{"formula": "orthorhombic ordered Zr0.75Ti0.25C", "sg": "Cmmm, no. 65", "case": "(010) slab", "xc": "r2SCAN meta-GGA", "surface energy [J/m2]": 1.69}
{"formula": "RaSiO3", "sg": "P212121", "xc": "r2SCAN meta-GGA", "formation energy [eV/atom]": -3.17}
{"formula": "CrSiTe3", "sg": "R-3", "xc": "r2SCAN meta-GGA", "formation energy [eV/atom]": -0.34}
{"formula": "orthorhombic TiTa3B4", "sg": "Pmm2, no. 25", "xc": "r2SCAN meta-GGA", "shear modulus [GPa]": 222, "Young's modulus [GPa]": 526}
{"formula": "monoclinic ordered Mg0.125Zn0.875O", "sg": "Cm, no. 8", "case": "V_O", "xc": "r²SCAN, against HSE06's band edges", "defect's donor level, below the conduction-band bottom [eV]": 1.20, "defect's deepest level, from the nearer band edge [eV]": 1.20}
{"formula": "monoclinic ZnSc6S4", "sg": "C2/m, no. 12", "xc": "r2SCAN meta-GGA", "bulk modulus [GPa]": 84}
{"formula": "hexagonal LiHg3", "sg": "P63/mmc, no. 194", "case": "(10-10) slab", "xc": "DFT (PBEsol)", "work function [eV]": 3.92}
{"formula": "tetragonal TaRuPd2", "sg": "I4/mmm, no. 139", "case": "(001) slab", "xc": "r2SCAN meta-GGA", "surface energy [J/m2]": 2.15}
{"formula": "Ag16InAl15Se8S24", "sg": "P1", "case": "(1-10) surface", "xc": "r2SCAN meta-GGA", "surface energy [J/m2]": 0.56}
{"formula": "monoclinic LiLa(CN2)2", "sg": "P21/m, no. 11", "xc": "the study of doping limits (r²SCAN+rVV10, against HSE06's band edges)", "n-type doping limit below the conduction-band bottom [eV]": 0.37, "p-type doping limit above the valence-band top [eV]": 1.68}
{"formula": "Ca2Pd3Ga", "sg": "R-3m", "xc": "r2SCAN meta-GGA", "magnetic moment [μB/atom]": 0.00}
{"formula": "ZnSe", "xc": "r²SCAN+rVV10", "density [g/cm³]": 5.34, "energy above competing phases [meV/atom]": -494, "cohesive energy [eV/atom]": 3.02, "measured": "density = 5.27 g/cm³ (zincblende), cohesive energy = 2.58 eV per atom (bulk 3D crystal)"}
{"formula": "orthorhombic GdNiSi2", "sg": "Cmcm, no. 63", "case": "(131) slab", "xc": "r2SCAN meta-GGA", "adsorption energy of whole H2O in r2SCAN [eV]": -0.87}
{"formula": "CaGeO3 perovskite", "sg": "Pnma, no. 62", "case": "F_O", "xc": "a hydrogen-like model (on r²SCAN's band mass)", "remark": "a hydrogen-like estimate", "defect's donor level, below the conduction-band bottom [eV]": 0.02, "defect's deepest level, from the nearer band edge [eV]": 0.02}
{"formula": "Nb5S2", "sg": "I4/mmm", "xc": "rev-vdW-DF2", "volume [Å³/atom]": 17.0}
{"formula": "alpha-ThC2", "sg": "C2/c, no. 15", "xc": "r2SCAN meta-GGA", "elongation of the equilibrium shape": 1.01, "flatness of the equilibrium shape": 1.08, "share of the equilibrium shape on its main form of face [%]": 64, "mean surface energy of the equilibrium shape [J/m²]": 1.097, "formation energy of a 5 nm particle [eV per atom]": -0.234, "sphericity of the equilibrium shape": 0.81}
{"formula": "rhombohedral MgMnO3", "sg": "R-3, no. 148", "xc": "r²SCAN+rVV10", "density [g/cm³]": 4.43, "energy above competing phases [meV/atom]": -11, "cohesive energy [eV/atom]": 5.28}
{"formula": "Sc2Co2Ni15", "sg": "R-3m", "xc": "r2SCAN meta-GGA", "mean energy of a set of vacancies [eV]": 1.49}
{"formula": "orthorhombic RbAg3Al2", "sg": "Cmcm, no. 63", "case": "S_i", "xc": "r2SCAN meta-GGA", "remark": "in a cell of 24 atoms", "binding energy of one added S atom [eV]": 1.13, "volume that one added S atom takes up [Å³]": 26.3}
{"formula": "κ-Al2O3", "xc": "r2SCAN meta-GGA", "formation energy [eV/atom]": -3.28, "measured": "formation enthalpy = -1666.5 kJ/mol (κ, 298 K)"}
{"formula": "orthorhombic LaPtSn2", "sg": "Cmcm, no. 63", "xc": "r²SCAN+rVV10", "formation energy [eV/atom]": -0.96}
{"formula": "double perovskite Ba2YbTaO6", "xc": "r²SCAN+rVV10", "calculated least direct gap [eV]": 1.07}
{"formula": "tetragonal HfZr4N4", "sg": "I4/m, no. 87", "case": "(001) slab", "xc": "RPBE", "adsorption energy of C by RPBE [eV]": -0.27}
{"formula": "hexagonal ZnSc3N2", "sg": "P63/mmc, no. 194", "case": "(10-10) slab", "xc": "r2SCAN meta-GGA", "work function [eV]": 2.96}
{"formula": "cubic TaMn", "sg": "Pm-3m, no. 221", "xc": "DFT (PBEsol)", "formation energy [eV/atom]": -0.24}
{"formula": "Pr2AuP3", "sg": "Pnma", "case": "(110) surface", "xc": "r2SCAN meta-GGA", "work function [eV]": 3.28}
{"formula": "beta-HgS", "sg": "F-43m", "xc": "r2SCAN meta-GGA", "volume [Å³/atom]": 26.0, "measured": "volume = 25.05 Å³/atom (diffraction)"}
{"formula": "tetragonal UFeIr2", "sg": "P4/mmm, no. 123", "xc": "r2SCAN meta-GGA", "largest atomic moment [μB]": 2.82, "magnetisation [T]": 0.28, "size of the spin polarisation at Fermi level [%]": 77}
{"formula": "monoclinic PtTeSe", "sg": "P21/m, no. 11", "xc": "r²SCAN+D4", "formation energy [eV/atom]": -0.42}
{"formula": "tetragonal AuSb2As", "sg": "P4mm, no. 99", "xc": "r2SCAN meta-GGA", "magnetic moment [μB/atom]": 0.00}
{"formula": "orthorhombic Sr3Ag4Sn4", "sg": "Immm, no. 71", "xc": "r2SCAN meta-GGA", "density [g/cm³]": 6.36, "energy above competing phases [meV/atom]": 30, "cohesive energy [eV/atom]": 3.18, "states at Fermi level [per eV per atom]": 0.40}
{"formula": "tetragonal ZrFe4Al8", "sg": "I4/mmm, no. 139", "xc": "r2SCAN meta-GGA", "shear modulus [GPa]": 95, "Young's modulus [GPa]": 229}